DFT results

crystal  symmetry  system  functional  remark  result  expt.
TaSSe  R3m  freestanding sheet, 2-layer  PBE+D3(BJ)  -  D(E) averaged from about 0.2 eV below to about 0.2 eV above E$_{F}$ 0.770 states/eV per atom  -
hcp iridium(10-10) surface  P6$_{3}$/mmc  9.5-Å-thick slab  WC  -  D(E) averaged from about 0.2 eV below to about 0.2 eV above E$_{F}$ 1.191 states/eV per atom  -
Au$_{4}$Cu(0 0 1) surface  C2/m  5.8-Å-thick slab  GGA-PBE  -  D(E) averaged from about 0.2 eV below to about 0.2 eV above E$_{F}$ 0.299 states/eV per atom  -
RuNiSi$_{4}$  P4/mmm  -  r²SCAN  -  D(E) averaged from about 0.2 eV below to about 0.2 eV above E$_{F}$ 0.360 states/eV per atom  -
WMoSi$_{4}$  -  (100)-oriented slab, thickness ≈ 8 Å, indexed as {001} in the underlying tetragonal cell, As substituted for the outermost Si  optB86b-vdW  -  D(E) averaged from about 0.2 eV below to about 0.2 eV above E$_{F}$ 0.745 states/eV per atom  -
tantalum disilicide (TaSi$_{2}$)  Fddd  -  GGA-PBEsol  -  D(E) averaged from about 0.2 eV below to about 0.2 eV above E$_{F}$ 0.286 states/eV per atom  -
rock salt lanthanum arsenide  Fm-3m  -  PBE+D3(BJ)  doubtful  D(E) averaged from about 0.2 eV below to about 0.2 eV above E$_{F}$ 0.117 states/eV per atom  -
face-centered cubic gold(1 1 1) surface  -  9.5-Å-thick slab  LDA (VWN)  -  D(E) averaged from about 0.2 eV below to about 0.2 eV above E$_{F}$ 0.317 states/eV per atom  -
CuSnO2  P4mm  sheet, 2 layers  LDA  doubtful  D(E) averaged from about 0.2 eV below to about 0.2 eV above E$_{F}$ 0.424 states/eV per atom  -
orthorhombic PtSi  Pnma  (100) surface, 5.6 Å film  GGA-PBE  -  D(E) averaged from about 0.2 eV below to about 0.2 eV above E$_{F}$ 0.547 states/eV per atom  -
tricobalt tetraselenide (Co$_{3}$Se$_{4}$)  -  (001)-oriented slab, about 11 Å thick, with sulfur in place of the outermost selenium  r²SCAN  -  D(E) averaged from about 0.2 eV below to about 0.2 eV above E$_{F}$ 0.812 states/eV per atom  -
PtNiGeSi  P21/m  (010) surface, 3.6 Å film  GGA-PBE  -  D(E) averaged from about 0.2 eV below to about 0.2 eV above E$_{F}$ 0.368 states/eV per atom  -
β-iron monoboride  Pnma  -  revPBE  -  D(E) averaged from about 0.2 eV below to about 0.2 eV above E$_{F}$ 0.767 states/eV per atom; spin polarisation near the Fermi level -73.16 %; largest on-site spin moment 1.230 Bohr magnetons  ordered moment = 1.1 μB (for Fe, 4 K, magnetisation)
body-centered cubic molybdenum(1 1 0) surface  -  4.5-Å-thick slab  r²SCAN  -  D(E) averaged from about 0.2 eV below to about 0.2 eV above E$_{F}$ 0.964 states/eV per atom  -
CaHfIrZn  F-43m  -  GGA-PBEsol  -  D(E) averaged from about 0.2 eV below to about 0.2 eV above E$_{F}$ 0.552 states/eV per atom; avg. Fermi velocity v$_{F}$ 5.489 10⁵ m/s  -
AuPt  P4/mmm  -  GGA-PBEsol  -  D(E) averaged from about 0.2 eV below to about 0.2 eV above E$_{F}$ 0.810 states/eV per atom; avg. Fermi velocity v$_{F}$ 5.099 10⁵ m/s  -